First-principles data

BiF6Mo(10-10) surface [R-3], d_slab = 4.9 Å | PBEsol | computed band gap 1.0 eV
LaRuSi2(0 1 0) surface [P2_1/m], d_slab = 10.2 Å | PBEsol | computed band gap 0.0 eV
BaAgGa3 [I4mm] | HSE06 | computed band gap 0.0 eV
B4ScV(11-20) surface [P6/mmm], d_slab = 6.0 Å | HSE06 | computed band gap 0.0 eV
Na2Li2SrP2 [R-3m], (11-20) surface, 6.6 Å film | HSE06 | computed band gap 1.3 eV
LaPtAs [I41md], (110) surface, 4.5 Å film | r2SCAN+SOC | computed band gap 0.0 eV
LiLuS2(0 0 1) surface [I4_1/amd], d_slab = 8.1 Å | HISS+SOC | computed band gap 3.2 eV
Co2NiAl4 [R3m], (11-20) surface, 4.1 Å film | HSE06 | computed band gap 0.0 eV
Pt4RuW5(1 1 0) surface [P4/mmm], d_slab = 7.7 Å | HSE06 | computed band gap 0.0 eV
Al5GaNP3As2 [Pm] | mTASK | computed band gap 1.4 eV
Nb8Sn(1 0 0) surface [I4/mmm], d_slab = 9.8 Å | PBEsol | computed band gap 0.0 eV
AsAuHLa(11-20) surface [P3m1], d_slab = 13.0 Å | HSE06 | computed band gap 0.4 eV
NV3Zn2(0 0 1) surface [P4_132], d_slab = 8.1 Å | HSE06 | computed band gap 0.0 eV
AgInTi [P6_3/mmc] | HSE06 | computed band gap 0.0 eV
BaBrCdSb [C2/m] | HSE06 | computed band gap 0.7 eV
CoNiRu2(11-20) surface [R-3m], d_slab = 6.5 Å | HSE06 | computed band gap 0.0 eV
CrBr2 [P42/mnm], (001) surface, 9.4 Å film | PBEsol | computed band gap 0.0 eV
ordered Mg0.5Zn0.5Te(0 1 0) surface [Pna2_1], d_slab = 8.9 Å | HSE06 | computed band gap 3.2 eV
NbPt2(1 0 0) surface [Immm], d_slab = 4.2 Å | HSE06 | computed band gap 0.0 eV
TaO2 (tantalum(IV) oxide) [P2_1/c], (0 1 0)-oriented surface, d_slab = 7.2 Å | r2SCAN+D3(BJ)-ATM | computed band gap 0.6 eV [lab value: TaO2 (P42/mnm): band gap = 0.3 eV (film, spectroscopic ellipsometry)]
ordered GaP0.4As0.2Sb0.4(1 0 0) surface [Imm2], d_slab = 8.1 Å | r2SCAN | computed band gap 0.8 eV
CsZnCdBO3Cl2 [R3] | HSE06 | computed band gap 4.7 eV
MgPdSr(1 0 0) surface [Pnma], d_slab = 7.5 Å | HSE06 | computed band gap 0.0 eV
Nb4Ru5Co [C2/m], (010) surface, 8.4 Å film | HSE06 | computed band gap 0.0 eV
CHf2Si(11-20) surface [P6_3/mmc], d_slab = 4.9 Å | PBEsol | computed band gap 0.0 eV
211 MAX phase AlCHf2(10-10) surface, d_slab = 14.0 Å | r2SCAN+D3(BJ) | computed band gap 0.0 eV
F6K3La(0 1 0) surface [C2/m], d_slab = 10.0 Å | PBEsol | computed band gap 5.4 eV
Al3As5BIn(11-20) surface [R3m], d_slab = 5.9 Å | PBEsol (remark: doubtful: the gap is so narrow that the bands may be crossed or inverted) | computed band gap 0.0 eV
Au3Rh2Y3 [P-62m] | HISS | computed band gap 0.0 eV
GaLa3Si(0 1 0) surface [P2_1/m], d_slab = 7.3 Å | MS1 | computed band gap 0.0 eV
Ir2Y5 [C2/c] | LDA | computed band gap 0.0 eV
Ag2Al2Cu [R-3m] | HSE06 | computed band gap 0.0 eV